First-principles data

r²SCAN gives ZrNi4Cd in R-3m an average volume per atom of 13.5 A^3/atom. r2SCAN+U gives Hg3FeF6 in R32 an average volume per atom of 18.2 A^3/atom. r2SCAN+rVV10 gives ZnAl2Te4 in C2/m an average volume per atom of 31.9 A^3/atom. r²SCAN gives CrH4Ti in No. 12 an average volume per atom of 6.8 A^3/atom. r2SCAN+rVV10 gives AsLi5Te in No. 166 an average volume per atom of 18.7 A^3/atom. PBE predicts that TlPt2Se3 in P-3m1 has an average volume per atom of 25.4 A^3/atom. r2SCAN+rVV10 predicts that At6IrK2 in No. 128 has an average volume per atom of 38.8 A^3/atom. PBE gives BNiW in No. 62 an average volume per atom of 10.4 A^3/atom. r²SCAN predicts that Cl6CrCs2Ti in No. 12 has an average volume per atom of 28.4 A^3/atom. r2SCAN+rVV10 gives I5NaSn2 in No. 140 an average volume per atom of 36.3 A^3/atom. r2SCANh predicts that Pb2LaCl2F5 in Imm2 has an average volume per atom of 17.3 A^3/atom. r²SCAN gives BePbPd6 in No. 123 an average volume per atom of 15.2 A^3/atom. r²SCAN gives Fe4Ga6Mn2Ti in No. 71 an average volume per atom of 13.8 A^3/atom. r2SCAN+rVV10 predicts that Ag2LiNaS2 in No. 115 has an average volume per atom of 18.9 A^3/atom. r²SCAN predicts that L12 GeMn3 has an average volume per atom of 13.8 A^3/atom. In the lab, CsDySe3Zn (Cmcm) shows a volume of 29.59 Å³/atom (153 K, diffraction). r2SCAN+rVV10 gives CsDySe3Zn in No. 63 an average volume per atom of 29.5 A^3/atom.